{"formula": "CsCrVCl₆", "sg": "P3m1", "xc": "r²SCAN+U+rVV10", "heat of formation [eV per atom]": -1.70}
{"formula": "tungsten diboride", "sg": "Pmmn", "xc": "PBE", "mean atomic volume [A^3/atom]": 9.6, "expt.": "WB2 (P6/mmm): volume = 8.03 Å³/atom (diffraction)"}
{"formula": "Sr₄Ni₁₁O₂₅", "sg": "P1̄", "xc": "r²SCAN+rVV10", "remark": "the magnetic order is undecided", "maximum local moment m_max [Bohr magnetons]": 1.53, "magnetization [T]": 0.00, "abs((N_↑ − N_↓)/(N_↑ + N_↓)) at E_F [%]": 0.0, "energy gain of the FM state over the most stable alternative spin configuration [meV per magnetic atom]": -1}
{"formula": "LiCrVF₆", "sg": "P3̄1c", "xc": "r²SCAN+rVV10", "net magnetization [μB/atom]": 0.67}
{"formula": "LuBiO₃", "sg": "R3c", "xc": "r²SCAN", "mass density [g cm⁻³]": 9.41, "ΔE vs. competing phases [meV/atom]": 42, "cohesive energy E_c [eV per atom]": 5.56}
{"formula": "Sr2YReO6", "sg": "P21/c", "xc": "r²SCAN", "maximum spin polarization of the current over all directions [%]": 0.0, "largest altermagnetic band splitting [eV]": 0.00, "average AM spin splitting [eV]": 0.000, "energy by which the lowest altermagnetic ordering is favored over its best non-AM competitor [meV per magnetic atom]": -40.3}
{"formula": "La₆In₂ON", "sg": "Fm3̄m", "xc": "r²SCAN", "theoretical VBM–CBM gap [eV]": 0.00}
{"formula": "cobalt metastannate", "sg": "R3c", "xc": "a study of an altermagnet's splitting in HSE06 (with r²SCAN's k-mesh correction)", "remark": "from a coarse k-mesh", "average altermagnetic spin splitting (HSE06) [eV]": 0.019}
{"formula": "Tl3NbO4", "sg": "Imm2", "xc": "HSE06", "theoretical VBM–CBM gap [eV]": 3.16}
{"formula": "strontium dichromate", "sg": "P4₂/nmc", "xc": "HSE06", "theoretical E_g^dir [eV]": 3.95}
{"formula": "GdC₄", "sg": "P2₁/c", "xc": "r²SCAN", "mean atomic volume [A^3/atom]": 11.7}
{"formula": "LiAgS", "sg": "C2/m", "xc": "HSE06", "theoretical VBM–CBM gap [eV]": 1.78}